Computed values

Task: estimate the DFT (PBEsol) result for the manganese cadmium silicide Mn2CdSi (P4/mmm).
Answer: a-axis lattice constant 2.730 angstrom, lattice parameter c 7.174 angstrom, density 7.776 g/cc, mean nearest-neighbor separation 2.516 angstrom and shortest nearest-neighbor distance 2.445 angstrom

Q: What does DFT (PBEsol) give for the (11-20) surface of HfZrSe4 (R-3m) (7.4 Å film) (remark: doubtful)?
A: The average DOS within approximately ±0.2 eV of the Fermi level is 0.259 states/eV per atom.

Task: estimate the PET-OMat-S (machine-learned potential) result for a neutral interstitial H atom in marcasite-type CuSe2 (supercell size: 24 atoms, chemical potential limit: Se-rich).
Answer: formation enthalpy 0.58 eV

Q: What does DFT (PBEsol) give for a (11-20)-oriented surface of tin germanide SnGe3 (P3m1) (hydrogen-terminated film, 6.2 Å thick)?
A: The electron affinity (EA) is 3.23 eV.

Task: estimate the DFT-LDA result for a neutral As vacancy (site 2 of 7) in gallium aluminum arsenide Ga5Al2As7 (Cm) (periodic cell with 42 atoms).
Answer: theoretical gap between the highest occupied and lowest unoccupied levels 0.000 eV

Q: What does DFT (PBE) give for a two-dimensional structure of TiPbCl3I3 (P3) (2L) (remark: doubtful)?
A: The electron affinity (EA) is 5.24 eV.

Experimentally, InGaO3 (β-Ga2O3 type, C2/m) has a band gap of 3.3 eV (approximate).
Task: estimate the HSE06@PBE result for the indium gallium oxide InGaO3 (R-3).
Answer: theoretical energy gap 3.30 eV

Task: estimate the DFT (PBE) result for a Sb atom occupying a Ge lattice site (next to 1 Ge and 3 Sn) in SnSiGe2 (P3m1) (1-in-18 replacement).
Answer: average DOS within approximately ±0.4 eV of the Fermi level 0.171 states/eV per atom

Task: estimate the r2SCAN meta-GGA result for neutral antisite Ge on the Se sublattice in Ge2SSe (Pmn2_1) (32-atom cell, μi = μi(pure element)) (remark: doubtful: it includes the strain energy of another functional's geometry).
Answer: formation enthalpy 2.26 eV

Q: What does HSE06 hybrid DFT give for a (11-20)-oriented surface of AlInAsSb (P3m1) (8.6 Å thick layer)?
A: The theoretical smallest valence-to-conduction band gap at the same k-point is 1.830 eV.

In experiments on PtSi (Pnma), the formation enthalpy is -120 kJ/mol, or -0.62 eV/atom (298.15 K).
Task: estimate the optB88-vdW result for MnP-type PtSi (remark: doubtful: it includes the strain energy of another functional's geometry).
Answer: formation energy -0.58 eV atom⁻¹

Q: What does AM05 give for the indium gallium aluminum arsenide InGa2Al2As5 (Cm) (remark: doubtful: it includes the strain energy of another functional's geometry)?
A: The formation energy is -0.32 eV atom⁻¹.

Q: What does GFN1-xTB (tight binding) give for Ga substituting for Ge (next to 2 Ge and 2 Si) in Ge2Si4C (Cm) (12.5% Ga)?
A: The average DOS within approximately ±0.4 eV of the Fermi level is 0.143 states/eV per atom.

Task: estimate the DFT-LDA result for a two-dimensional structure of 1T-HfS2 (P-3m1) (2L).
Answer: directional harmonic mean hole mass ⟨1/mh*⟩⁻¹ 0.240 mₑ

Q: What does SevenNet-0 (machine-learned potential) give for Zn4CuCdMg2O8 (Pm)?
A: The shear sound speed (polycrystalline) is 2.541 km/s and the elastic Debye temperature θD is 365.1 K.

Task: estimate the vdW-DF-cx result for a two-dimensional structure of 2H-WSSe (2L) (remark: doubtful).
Answer: electron affinity (EA) 3.54 eV

Q: What does HSE06@PBE give for a two-dimensional structure of WTeSe (C2/m) (layer count 1)?
A: The electron affinity (EA) is 3.05 eV.

Q: What does MACE-MPA-0 (machine-learned potential) give for a (11-20)-oriented surface of Al3Ga2AsSb4 (R3m) (8.6 Å thick layer)?
A: The surface energy per unit area is 0.47 J/m^2.

Task: estimate the HSE06@PBE result for a (100)-oriented surface of SiGeN2O (P2_1) (4.8 Å thick layer).
Answer: valence band maximum below the vacuum level 7.83 eV

Task: estimate the r2SCAN meta-GGA result for a (010)-oriented surface of silver thallium selenide AgTlSe (Pnma) (6.9 Å thick layer).
Answer: surface energy per unit area 0.29 J/m^2

Q: What does MACE-MPA-0 (machine-learned potential) give for Pt3SnS3Se3Te2 (Pm) (remark: doubtful: it relaxed to a cell whose proportions differ from the given one's by over 8%)?
A: The elastic Debye temperature θD is 150.9 K.

Task: estimate the BLYP result for intermetallic RuNi (P4/mmm).
Answer: theoretical energy gap 0.00 eV

Task: estimate the DFT-LDA result for a (110) film of CoSi (about 10 Å thick, with Pd for the outermost Co).
Answer: average DOS within approximately ±0.2 eV of the Fermi level 0.646 states/eV per atom

Task: estimate the rVV10 result for a (110)-oriented surface of intermetallic TaNbRu2 (P4/mmm) (4.3 Å thick layer).
Answer: average DOS within approximately ±0.2 eV of the Fermi level 1.022 states/eV per atom

Q: What does r2SCAN+rVV10 give for a Fe atom occupying a W lattice site in intermetallic W2Mo (I4/mmm) (1-in-18 replacement)?
A: The average DOS within approximately ±0.4 eV of the Fermi level is 0.652 states/eV per atom.

In the lab, bulk In2Ge2O7 (C2/m) shows a band gap of 4.43 eV.
Q: What does DFT-LDA give for a (110)-oriented surface of thortveitite-type In2Ge2O7 (10.5 Å thick layer)?
A: The theoretical smallest valence-to-conduction band gap at the same k-point is 1.642 eV.

Q: What does DFT (PBE) give for a (11-20)-oriented surface of aluminum gallium phosphide AlGaP2 (P3m1) (3.9 Å thick layer)?
A: The mean nearest-neighbor separation is 2.306 angstrom, the slab thickness between the outermost nuclei is 2.302 angstrom and the shortest nearest-neighbor distance is 2.303 angstrom.

Task: estimate the PET-MAD-S 1.6 (machine-learned potential) result for a neutral N vacancy (next to 2 Nb and 4 Ti) in NbTiCN (I-4m2) (32-atom cell, μi = μi(pure element)).
Answer: formation enthalpy 2.41 eV

Q: What does r2SCAN meta-GGA give for a two-dimensional structure of WMoSe3Te?
A: The electron band mass is 0.44 mₑ.

Q: What does HSE06 hybrid DFT give for the lead titanium oxide PbTiO3 (Amm2)?
A: The theoretical energy gap is 3.40 eV.

Task: estimate the DFT-LDA result for a (010)-oriented surface of zirconium arsenide ZrAs2 (Pnma) (5.5 Å thick layer).
Answer: workfunction 4.69 eV

In the lab, bulk LiCaAlF6 (P-31c) shows an optical gap of 10.7 eV (optical absorption edge).
Task: estimate the PBE0@PBE result for a (11-20)-oriented surface of lithium calcium aluminum fluoride LiCaAlF6 (P312) (5.0 Å thick layer).
Answer: theoretical smallest valence-to-conduction band gap at the same k-point 9.129 eV